Simulation summary

1. TaWSb2 [P-4m2], no spin: r²SCAN volumetric mass density 8.67 g/cm3, cohesive energy per atom 3.79 eV/atom, density of states at the Fermi level 2.09 per eV per atom
2. rubidium cobalt palladium chloride (Rb2CoPdCl6) [Fm-3m]: r2SCAN+U+rVV10 volumetric mass density 3.81 g/cm3, ΔE vs. competing phases 34 meV/atom
3. copper magnesium sulfide (Cu4Mg5S7) [P-3m1]: r²SCAN magnetization M 0.00 Bohr magnetons per atom
4. α-FeSi2: r²SCAN bulk modulus 197 GPa [experimental value: bulk modulus 182 GPa (α)]
5. intermetallic Tm2Ag5In [R-3m], spin polarisation off: GGA-PBE formation enthalpy -0.29 eV/atom
6. BeF2 [F-43m]: GGA-PBE magnetization M 0.00 Bohr magnetons per atom
7. Al3CrO6 [R-3]: r2SCAN+U calculated VBM–CBM gap 3.99 eV
8. lutetium nickel silicide (LuNi2Si2) [I4/mmm]: GGA-PBE formation enthalpy -0.82 eV/atom
9. Lu2BiO4Br [Amm2]: r2SCANh formation enthalpy -2.83 eV/atom
10. silver gold selenide (Ag3Au5Se4) [P1]: GGA-PBEsol volume per atom 21.2 A^3/atom
11. sodium lithium rhenium oxide (Na3LiRe4O16) [P1]: HSE formation enthalpy -1.81 eV/atom
12. CsV2NSe2 [P4/mmm]: r2SCAN+rVV10 formation enthalpy -1.25 eV/atom
13. RbRuIF5 [P21/m]: r2SCAN+rVV10 magnetization M 0.00 Bohr magnetons per atom
14. potassium sodium selenide (KNaSe) [P4/nmm]: r2SCAN+rVV10 volume per atom 28.3 A^3/atom [experimental value: KNaSe (Pnma): volume 28.00 Å³/atom (diffraction)]
15. orthorhombic CaTa2O6: r²SCAN energy released on reacting with solid Si 0.68 eV per Si atom, mass of Si taken up in step 1 relative to initial sample mass 20.9 %
16. OsO4 [C2/c]: HSE calculated smallest direct gap 4.80 eV
17. iron tin sulfide (FeSnS3) [Cc], element: Fe: r2SCAN+U+V (U and V by linear response) largest magnetic moment on any atom calculated with r2SCAN+U+V 3.56 Bohr magnetons
18. GdIrSnH2 [P63/mmc]: r²SCAN volume per atom 14.7 A^3/atom
19. hafnium niobium germanide (Hf3Nb2Ge3) [P63/mcm]: r²SCAN magnetization M 0.00 Bohr magnetons per atom
20. aluminum zirconium telluride (AlZrTe) [P-3m1]: r2SCAN+rVV10 volume per atom 24.8 A^3/atom
21. lithium gold arsenide (Li7Au2As3) [P3m1], spin polarisation off: r²SCAN volumetric mass density 6.15 g/cm3, cohesive energy per atom 2.85 eV/atom, density of states at the Fermi level 0.007 per eV per atom
22. ScMgNi4 [F-43m]: r²SCAN magnetization M 0.00 Bohr magnetons per atom
23. potassium magnesium bromide (KMgBr3) [Pm-3m]: r²SCAN magnetization M 0.00 Bohr magnetons per atom
24. elpasolite Cs2NaScF6 [Fm-3m]: DD-r2SCANH with spin-orbit coupling calculated VBM–CBM gap 12.64 eV
25. thallium iridium fluoride (TlIrF8) [P-1]: r²SCAN largest local moment 0.86 Bohr magnetons, net magnetization 0.00 T, energy advantage of parallel spin alignment over the best alternative arrangement -2 meV per magnetic atom
26. vanadium oxide (VO2) [P63/m]: r2SCAN+U volume per atom 20.2 A^3/atom [experimental value: VO2 (P21/c): volume 9.79 Å³/atom (diffraction)]
27. intermetallic Nb5PtAuBe [Fmmm]: GGA-PBE volumetric mass density 10.71 g/cm3, ΔE vs. competing phases 90 meV/atom, cohesive energy per atom 6.12 eV/atom, density of states at the Fermi level 1.08 per eV per atom
28. cesium potassium gold oxide (CsK2AuO2) [Pnnm]: r²SCAN formation enthalpy -1.15 eV/atom
29. vanadium tungsten chloride (VWCl6) [R-3]: r2SCAN+U magnetization M 0.62 Bohr magnetons per atom
30. KSbF6 [Fm-3m]: HSE calculated VBM–CBM gap 8.01 eV
31. rubidium bismuth tin iodide (Rb4BiSnI3) [P-3m1]: HSE calculated VBM–CBM gap 0.30 eV
32. Hg5Ga2Ge2Se11 [P1]: r²SCAN volume per atom 27.9 A^3/atom